Calculated properties

compound & symmetry & theory & result & experiment \\
\hline
Sn₃HfO₈ & No. 21 & hybrid DFT (HSE06) & incompressibility 178 GPa & - \\
β-dichromium nitride & - & SevenNet-l3i5 (machine-learned potential) & atomic volume 10 Å3/atom & volume = 9.97 Å³/atom (diffraction) \\